First-principles data

[TASK] HgZn3SSe3 (Cm, no. 8): hole mass (harmonic mean over directions) = 0.358 m_e
[GGA-PBEsol] La2O (P63mc, no. 186) (remark: without LO-TO splitting): highest zone-center phonon = 263 cm-1
[optB88-vdW] Ta2Nb2CN3 (Amm2, no. 38) (remark: doubtful: it includes the strain energy of another functional's geometry): formation energy = -1.12 eV/atom
[HSE06] Nb3Cu2 (I4/mmm, no. 139), on the lattice of V3Cu2: theoretical band gap = 0.00 eV
[HSE06] LaInSi2 (P-3m1, no. 164): lowest optical phonon at the zone centre (negative if imaginary) = 61.00 cm⁻¹
[PET-OMat-S (machine-learned potential)] ZrNi2In3 (P6/mmm, no. 191): volume = 18.8 Å³/atom
[GGA-PBEsol] RbK2NaBr4 (P2/m, no. 10): electron effective mass = 0.36 m_e
[HISS] Ta3ZrVN5 (P3m1, no. 156): volume = 10.4 Å³/atom
[r²SCAN] Ti3Ag (Pm-3n, no. 223): lattice constant a = 5.115 Å, density = 6.239 g/cm³, mean distance to the nearest neighbour = 2.633 Å, shortest distance from Ti to its first shell of neighbours = 2.558 Å, longest distance from Ti to its first shell of neighbours = 3.132 Å
[MACE-MPA-0 (machine-learned potential)] Ni2AuGa (Fm-3m, no. 225): lowest optical phonon at the zone centre (negative if imaginary) = 136.8 cm⁻¹
[GGA-PBEsol] manganese hexafluorozirconate (R-3, no. 148) (remark: doubtful): hole mass (harmonic mean over directions) = 1.757 m_e
[AM05] InMnGaF6 (P312), +3% biaxial strain in the (0001) plane: largest spin moment on one atom = 4.628 μB, energy relative to the unstrained cell = 8.565 meV/atom, mean in-plane stress, positive in tension = 2.677 GPa
[PET-MAD-S 1.6 (machine-learned potential)] IrIn6 (P4/mmm, no. 123): volume = 23.8 Å³/atom
[PBEsol0+SOC] GeHfO4 (P21/c, no. 14): theoretical band gap = 5.11 eV
[HSE06+D3(BJ)] TlIn3H4Se4 (P1, no. 1): electron effective mass = 0.26 m_e
[HSE06] CaReF6 (R-3, no. 148), +2% biaxial strain in the (11-20) plane (remark: without LO-TO splitting): highest zone-center phonon = 661 cm-1
[PET-OMat-S (machine-learned potential)] CuInSn (Ima2, no. 46): bulk modulus = 60 GPa
[PET-MAD-S 1.6 (machine-learned potential)] B2Al2P3Sb (R3m, no. 160) (remark: without LO-TO splitting): highest zone-center phonon = 739 cm-1
[PET-MAD-S 1.6 (machine-learned potential)] rock-salt titanium monocarbide, +2% uniaxial strain along [111], other dimensions held: lowest optical phonon at the zone centre (negative if imaginary) = 446.8 cm⁻¹
[vdW-DF-C09] Ca3YAl8 (P3m1, no. 156): theoretical band gap = 0.00 eV
[HSE06] KGaSnS4 (I-4, no. 82): volume = 28.9 Å³/atom
[r²SCAN+SOC] AgGeSb (P63mc, no. 186): formation energy = 0.26 eV/atom
[GGA-PBEsol] LaO2 (Fm-3m, no. 225): density of states within about 0.2 eV of the Fermi level = 1.788 states/eV per atom, mean Fermi velocity = 1.746 10⁵ m/s, energy relative to the Immm structure = 224.7 meV/atom
[GGA-PBEsol] GaAl2BSb4 (R3m): bulk modulus = 59 GPa
[PET-OMat-S (machine-learned potential)] Zr8CuAgGa2 (P422, no. 89): volume = 20.4 Å³/atom
[G0W0+BSE] BaZnOS (P3m1): refractive index at 589 nm with excitons = 2.260
[TM] Bi2O2Se (I4/mmm), +0.5% uniaxial strain along [001]: volume = 18.4 Å³/atom [lab value: unstrained Bi2O2Se (I4/mmm): volume = 18.49 Å³/atom (diffraction)]
[SevenNet-l3i5 (machine-learned potential)] Pt2NiSi6 (P-3m1, no. 164): shear modulus (Hill average) = 14.99 GPa, Young's modulus (Hill average) = 43.42 GPa, elastic constant C11 = 159.8 GPa, elastic constant C12 = 115.0 GPa, elastic constant C13 = 133.8 GPa, elastic constant C33 = 178.4 GPa
[LDA] In3GaAsPSb2 (Cm, no. 8), -1.5% biaxial strain in the (001) plane: energy relative to the unstrained cell = 3.872 meV/atom, mean in-plane stress, positive in tension = -1.456 GPa
[optB88-vdW] BaAu2Sn2 (I4/mmm, no. 139): density of states within about 0.2 eV of the Fermi level = 0.479 states/eV per atom
[Vashishta (force field)] zinc-blende indium(III) phosphide (F-43m, no. 216), +1% biaxial strain in the (110) plane: lowest optical phonon at the zone centre (negative if imaginary) = 309.1 cm⁻¹
[TASK] RbMg4Sb3 (P4/mmm, no. 123): hole mass (harmonic mean over directions) = 0.600 m_e